First-principles data

## MgW2O6 [Pmn21], (210) surface
r²SCAN+U+rVV10 results
ionization potential: 5.8 eV

## Hf2ZrN4 [C2/m], (201) surface
r²SCAN results
ionization potential: 5.5 eV

## TbPdAs (210) surface [Pnma]
r²SCAN results
remark: 4f levels left out
ionization potential: 3.9 eV

## ZnAlSbTe (010) surface [Pmn2_1]
r²SCAN+rVV10 results
ionization potential: 5.0 eV

## cadmium metatantalate (010) surface [Pbcn]
r²SCAN+rVV10 results
ionization potential: 7.9 eV

## CuAl(SO4)2 [C2/m], (10-1) surface
r²SCAN results
ionization potential: 6.2 eV

## stibnite Sb2S3 [Pnma], (100) surface
r²SCAN+rVV10 results
ionization potential: 5.7 eV

## Na2ZnSnO4 (111) surface [P2/m]
r²SCAN+rVV10 results
ionization potential: 5.0 eV

## AgCdGaTe3 (010) surface [Cm]
r²SCAN+rVV10 results
ionization potential: 5.3 eV

## Ca3SnTe4 (0001) surface [R-3m]
r²SCAN results
ionization potential: 4.9 eV

## ZrGeTe4 (010) surface [Cmc2_1]
r²SCAN+D4 results
ionization potential: 4.9 eV

## Pb2CdBr6 (0001) surface [P-31m]
r²SCAN+rVV10 results
ionization potential: 7.1 eV

## barium nitridoborate (011) surface [P2_12_12_1]
r²SCAN+rVV10 results
ionization potential: 2.8 eV

## cubic strontium titanate (110) surface
r²SCAN+rVV10 results
ionization potential: 6.4 eV
measured: SrTiO3 (cubic perovskite, Pm-3m): ionisation energy 7.5 eV ((001) face, photoelectron spectroscopy)

## perovskite SrBiO3 (100) surface
r²SCAN results
ionization potential: 4.0 eV

## SnV4O12 [C2], (100) surface
r²SCAN results
ionization potential: 8.8 eV